Q: What does PBE+U give for Y2CrNiO6 [P2_1/c]?
A: The volume is 11 Å³ per atom.

Q: What does MACE-MPA-0 (machine-learned potential) give for Pb2HfTiO6 [I4/m] (under uniaxial strain of +3% in the [100] direction)?
A: The volume is 14 Å³ per atom.

Q: What does r2SCAN meta-GGA give for cubic BaTiO3 [Pm-3m] (-1.2% biaxial strain in the (001) plane)?
A: The volume is 13 Å³ per atom.
In experiments on unstrained BaTiO3 (Pm-3m), the volume is 12.86 Å³/atom (diffraction).

Task: estimate the r2SCAN meta-GGA result for HfRu2NiSi4 [Pm].
Answer: volume 14 Å³ per atom

Q: What does r2SCAN meta-GGA give for rock-salt SrO [Fm-3m] (at 20 GPa)?
A: The volume is 15 Å³ per atom.
As measured, SrO (Fm-3m) at ambient pressure has a volume of 17.19 Å³/atom (298 K, diffraction).

Q: What does PBE+D4 give for InTe [P-6m2] (+1.5% biaxial strain parallel to (0001))?
A: The volume is 36 Å³ per atom.
In experiments on unstrained InTe (Fm-3m), the volume is 29.22 Å³/atom (diffraction).

Task: estimate the DFT (PBEsol) result for TiTaRu2 [P4/mmm].
Answer: volume 15 Å³ per atom

Q: What does DFT (PBEsol) give for zinc blende ZnSe [F-43m]?
A: The volume is 22 Å³ per atom.
When it is measured, the volume is 22.76 Å³/atom (diffraction).

Q: What does DFT (PBEsol) give for Mg3InAlO6 [R3m]?
A: The volume is 12 Å³ per atom.

Q: What does PET-OMat-S (machine-learned potential) give for Cu6GaBi [P-6m2]?
A: The volume is 14 Å³ per atom.

Task: estimate the PET-OMat-S (machine-learned potential) result for MgPd5P [P4/mmm].
Answer: volume 15 Å³ per atom

Task: estimate the DFT (PBE) result for rock-salt SnS [Fm-3m].
Answer: volume 25 Å³ per atom
As measured, it has a volume of 24.39 Å³/atom (diffraction).

Q: What does SevenNet-0 (machine-learned potential) give for IrPdNi2Si4 [Pm]?
A: The volume is 14 Å³ per atom.

Task: estimate the MACE-MPA-0 (machine-learned potential) result for Mg3Cd4HgS8 [Pm].
Answer: volume 25 Å³ per atom

Task: estimate the rVV10 result for PbSnCl6 [Pmma].
Answer: volume 29 Å³ per atom

Q: What does r2SCAN meta-GGA give for Zr4TiN5 [R-3m]?
A: The volume is 12 Å³ per atom.

Task: estimate the DFT (PBEsol) result for ZrNbTi2Si4 [Pmm2].
Answer: volume 15 Å³ per atom

Task: estimate the r2SCAN meta-GGA result for Ni3HgC [Pm-3m].
Answer: volume 11 Å³ per atom

Q: What does MACE-MPA-0 (machine-learned potential) give for LaLuAl2O6 [I-42m] (+1% biaxial strain parallel to (001))?
A: The volume is 11 Å³ per atom.

Q: What does DFT (PBEsol) give for TaVS5 [I4mm] (at 4 GPa)?
A: The volume is 29 Å³ per atom.

Q: What does MACE-MPA-0 (machine-learned potential) give for Pb2BiTaO6 [R-3] (-2% uniaxial strain along [11-20])?
A: The volume is 16 Å³ per atom.

Q: What does PET-OMAD-S (machine-learned potential) give for β-tridymite SiO2 (under uniaxial strain of +1.6% in the [0001] direction)?
A: The volume is 17 Å³ per atom.
Experiment gives unstrained SiO2 (P63/mmc) a volume of 15.23 Å³/atom (diffraction).

Q: What does optB88-vdW give for SnGeSi [Cm] (+1.6% biaxial strain parallel to (100))?
A: The volume is 27 Å³ per atom.

Task: estimate the GFN1-xTB (tight binding) result for W3MoTeSe7 [Pm] (+3% biaxial strain parallel to (001)) (remark: doubtful: it relaxed to a cell whose proportions differ from the given one's by over 8%).
Answer: volume 20 Å³ per atom